Computed values

HfGeO₄ (I4₁/a); evGW0; calculated energy band gap 6.8 eV
HfO₂ (P4/nmm); optB86b-vdW; calculated energy band gap 3.0 eV [expt.: HfO2 (phase not stated): band gap = 5.8 eV]
RbSbF6 (R-3); HSE06; calculated energy band gap 7.8 eV
RbInSe2 (I-42d); r²SCAN+rVV10; calculated energy band gap 1.8 eV
Al₃O₄F (Cc); r²SCAN+rVV10; calculated energy band gap 6.4 eV
CsN3 (C2/m); r²SCAN+rVV10; calculated energy band gap 4.8 eV
BaMgSiSe₄ (Ama2); r²SCAN+rVV10; calculated energy band gap 2.9 eV
NaAcS2 (R-3m); HSEsol; calculated energy band gap 3.6 eV
LiBiF₆ (R-3); HSE06; calculated energy band gap 5.2 eV
alpha-KHF₂; HSE06; calculated energy band gap 9.4 eV
BaBeF₄ (I4₁/a), start: r²SCAN; GW (G₀W₀@r²SCAN); calculated energy band gap 11.9 eV
Pa2Ru3Os2B4 (Fmmm); r²SCAN; calculated energy band gap 0.0 eV
TaO₂F (P2₁/c); HSE06; calculated energy band gap 4.8 eV [expt.: TaO2F (perovskite-type with empty A site, Pm-3m): band gap = 4.1 eV (powder, diffuse reflectance)]
Nd3Tm3AuBi2 (P-62m); r²SCAN (remark: 4f levels left out); calculated energy band gap 0.0 eV
ScMoO₃ (R3c); r²SCAN; calculated energy band gap 1.8 eV
HfPdSb (Pnma); PBE; calculated energy band gap 0.0 eV